DFT results

NbZr3O8 (space group R-3m, no. 166) by rSCAN → calculated energy band gap 0.00 eV
WC-type vanadium nitride by WC (remark: doubtful: it includes the strain energy of another functional's geometry) → E − E_rocksalt -201.1 meV/atom
lanthanum hexaboride (LaB6) (space group Pm-3m, no. 221), on the lattice of YB6 by PBEsol → density of states within about 0.2 eV of the Fermi energy 0.121 states/eV per atom, G_Hill 148.2 GPa, modulus of elasticity (Hill average) 359.9 GPa, elastic stiffness coefficient c11 545.3 GPa, elastic stiffness coefficient c12 42.56 GPa, elastic stiffness coefficient c44 102.5 GPa [experiment: unstrained LaB6 (Pm-3m): Young's modulus = 400 GPa, C11 = 474 GPa (single crystal, 200 K, ultrasonic), C12 = 18.2 GPa (single crystal, 300 K, sound velocity), C44 = 84 GPa (single crystal, 200 K, ultrasonic)]
titanium (Ti) (space group Im-3m, no. 229) by r²SCAN → density of states within about 0.2 eV of the Fermi energy 2.208 states/eV per atom, Fermi-surface average of vF 2.965 10⁵ m/s, energy relative to fcc 65.10 meV/atom
Cd2Hg2ZnTe5 (space group R3m), +0.75% biaxial strain in the (0001) plane by Stillinger-Weber (force field) → energy difference ΔE with respect to the unstrained lattice 0.932 meV/atom, mean in-plane stress σ∥ (positive = tensile) 0.602 GPa
Ni3Cu (space group Pm-3m, no. 221), at 6 GPa by PBEsol (remark: without LO-TO splitting) → ω_max(Γ) 312 cm^-1
Ti2NCl (space group P-6m2, no. 187) by PBE → volume per atom 12.5 Å³/atom
PbSi2N4 (space group P2_1/m, no. 11) by GFN1-xTB (tight binding) → conduction-band effective mass 0.62 m0
rocksalt indium antimonide (space group Fm-3m, no. 225) by SevenNet-l3i5 (machine-learned potential) → volume per atom 29.0 Å³/atom [experiment: InSb (F-43m): volume = 33.85 Å³/atom (diffraction)]
YSc4In3N8 (space group Pm), -1% biaxial strain in the (001) plane by revPBE → harmonic average of the effective mass of holes over crystal directions 0.584 m0
InAg (space group Pm, no. 6) by PBEsol (remark: doubtful: this method may have relaxed the cell to another structure than the given one) → density of states within about 0.2 eV of the Fermi energy 0.294 states/eV per atom
TaNSe (space group P2_1/c, no. 14) by WC → density of states within about 0.4 eV of the Fermi energy 0.153 states/eV per atom
Ti2HfO6 (space group P-3m1, no. 164) by r²SCAN (remark: doubtful: it includes the strain energy of another functional's geometry) → heat of formation -3.33 eV/atom
AlGa3Zn2O8 (space group R-3m, no. 166), -0.75% biaxial strain in the (0001) plane by PBEsol → unit-cell parameter a 5.833 Å, cell parameter along the c axis 14.35 Å, D_calc 5.829 g/cm³, mean NN distance 1.947 Å, shortest center-to-vertex distance in the O coordination polyhedron 1.928 Å, distance from O to its farthest first-shell neighbor 1.994 Å
Sn2Ag3In2 (space group C2/m, no. 12), +1.5% shear strain between [100] and [010] by LDA → density of states within about 0.2 eV of the Fermi energy 0.350 states/eV per atom
MoWO6 (space group P2_1/m, no. 11), +3% uniaxial strain along [001] by PBE → energy difference ΔE with respect to the unstrained lattice 4.299 meV/atom, uniaxial stress σ (positive in tension) 3.263 GPa
TaScMg2O6 (space group Pmm2, no. 25) by LDA → calculated min. direct gap 2.721 eV
Ga2Al3P5 (space group Imm2) by RPBE (remark: doubtful: it includes the strain energy of another functional's geometry) → heat of formation -0.52 eV/atom
SnZn4SiO8 (space group I-4, no. 82) by MACE-MPA-0 (machine-learned potential) (remark: without LO-TO splitting) → ω_max(Γ) 809 cm^-1
Cs4F2ICl (space group P4/mbm, no. 127) by PBE0@PBE → calculated energy band gap 5.85 eV
Ba2ZrTiO6 (space group P4/mmm), +0.75% uniaxial strain along [110] by MACE-MPA-0 (machine-learned potential) → energy difference ΔE with respect to the unstrained lattice 0.573 meV/atom, uniaxial stress σ (positive in tension) 1.714 GPa
GaV9GeSi (space group Pmm2, no. 25) by PBE → magnetization M 0.10 μB per atom
magnesium chloride (MgCl2) (space group P4_2/mnm, no. 136), -2% biaxial strain in the (001) plane by PBEsol+D3 → volume per atom 20.6 Å³/atom [experiment: unstrained MgCl2 (P-3m1): volume = 22.68 Å³/atom (diffraction)]
nickel (Ni) (space group Im-3m, no. 229) by PBE → magnetization M 0.57 μB per atom [experiment: Ni (bcc, Im-3m): saturation moment per atom = 0.52 μB (film, grown on GaAs(100), thickness up to 3.5 nm)]
scandium aluminate (ScAlO3) (space group Cm, no. 8), -1.6% uniaxial strain along [100] by rigid-ion Morse (force field) → energy difference ΔE with respect to the unstrained lattice 1.295 meV/atom, uniaxial stress σ (positive in tension) -2.464 GPa
Li8SnO6 (space group P63cm) by rigid-ion Morse (force field) → G_Hill 21.37 GPa, modulus of elasticity (Hill average) 59.92 GPa, elastic stiffness coefficient c11 125.3 GPa, elastic stiffness coefficient c12 100.9 GPa, elastic stiffness coefficient c13 75.72 GPa, elastic stiffness coefficient c33 164.5 GPa
SnZrS4, sheet, on the lattice of ZrSnSe4 by HSE06 → calculated energy band gap 1.28 eV
Li2GeTeO6 (space group R3, no. 146), -0.5% biaxial strain in the (11-20) plane by GLLB-SC → conduction-band effective mass 0.55 m0
Li2AgF3 (space group P-3m1) by PET-MAD-S 1.6 (machine-learned potential) → heat of formation -2.50 eV/atom
HgCdMgSe3 (space group P3m1, no. 156), +1.6% biaxial strain in the (11-20) plane, other dimensions held by HSE06@PBE → calculated energy band gap 0.93 eV
PtHfGe2 (space group Pmn2_1, no. 31) by r²SCAN → unit-cell parameter a 3.804 Å, lattice parameter b 5.801 Å, cell parameter along the c axis 6.463 Å, D_calc 12.08 g/cm³, mean NN distance 2.621 Å, shortest center-to-vertex distance in the Ge coordination polyhedron 2.585 Å
boron nitride (BN) (space group Fmm2, no. 42) by vdW-DF-cx → energy relative to the P63/mmc phase 1.59 meV/atom